Calculated properties

RuCo4Ga3 in P4/mmm
functional: PBEsol
formation energy: -0.19 eV/atom

PtMo2Si2 in #12
functional: r2SCAN
formation energy: -0.30 eV/atom

SmInTe2 in #166
functional: PBEsol+SOC
density of states within about 0.2 eV of the Fermi level: 2.652 states/eV per atom
largest spin moment on one atom: 5.354 μB
largest orbital moment on one atom, in size: 2.000 μB

C14H14Cl2N2OZn in #2
functional: r²SCAN+D3(BJ)
remark: doubtful
electron effective mass: 5.27 m_e

BaIrO2 in #63, -1% biaxial strain in the (010) plane
functional: r2SCAN
density of states within about 0.2 eV of the Fermi level: 0.396 states/eV per atom
energy relative to the unstrained cell: 1.995 meV/atom
mean in-plane stress, positive in tension: -1.915 GPa

Hf2CrMn in Fm-3m
functional: r2SCAN
volume: 16.7 Å³/atom

RuAsP in #10
functional: HSE06
lattice constant a: 5.246 Å
lattice constant b: 2.914 Å
lattice constant c: 6.030 Å
density: 7.459 g/cm³
mean distance to the nearest neighbour: 2.364 Å
β of the conventional cell: 91.71 °
lab value: RuAsP (loellingite, Pnnm): density = 7.41 g/cm³ (298 K)

ZrBr2Cl in #38
functional: HSE06+D3
theoretical smallest direct gap: 1.280 eV

CaIrO3 in #182, at 6 GPa
functional: r²SCAN+SOC
volume: 12.9 Å³/atom
lab value: CaIrO3 (Cmcm) at ambient pressure: volume = 11.34 Å³/atom (diffraction)

Cu2HgSnS3Te in #8, +1.8% shear strain between [001] and [010]
functional: PBEsol
mean distance to the nearest neighbour: 2.372 Å
shortest distance from S to its first shell of neighbours: 2.258 Å
longest distance from S to its first shell of neighbours: 2.595 Å

Rh10SiGe5 in #6
functional: PBEsol
density of states within about 0.4 eV of the Fermi level: 0.525 states/eV per atom

Mn2Pd4InPb in #166
functional: HSE06
magnetic moment: 1.15 μB/atom

Nb3W4Mo in #139, I4/mmm order with 50% unlike pairs
functional: PET-OMat-S (machine-learned potential)
volume: 16.8 Å³/atom

Si6C5Sn in #156, at 1.5 GPa
functional: r²SCAN+rVV10
lattice constant a: 2.928 Å
lattice constant c: 20.14 Å
density: 3.856 g/cm³
mean distance to the nearest neighbour: 1.912 Å
shortest distance from Sn to its first shell of neighbours: 2.689 Å
longest distance from Sn to its first shell of neighbours: 2.928 Å

CaZn2O3 in #71
functional: HSE06
theoretical band gap: 2.95 eV

PdCoNiAuIn6 in #6
functional: LDA
theoretical band gap: 0.00 eV

Au3AgIn3Sb2 in C222
functional: vdW-DF-cx
remark: doubtful: it includes the strain energy of another functional's geometry
formation energy: 0.00 eV/atom

Nb4Pt5Pd in #123
functional: r2SCAN
density of states within about 0.2 eV of the Fermi level: 0.642 states/eV per atom

Mo3WO12 in Cm
functional: LDA
remark: doubtful: it includes the strain energy of another functional's geometry
formation energy: -2.30 eV/atom

Cd6S2Se3Te in #6, +0.8% uniaxial strain along [001]
functional: r2SCAN
electron effective mass: 0.10 m_e

BaBiO3 in Pm-3m
functional: HSE12s
theoretical band gap: 0.00 eV

Al5NAs2Sb2 in R3m
functional: HSE06
volume: 22.7 Å³/atom

Sc2Ni4AlSi3 in #115
functional: PET-OMat-S (machine-learned potential)
formation energy: -0.76 eV/atom

Sr2La2CuAgO8 in #38
functional: r2SCAN
density of states within about 0.4 eV of the Fermi level: 0.226 states/eV per atom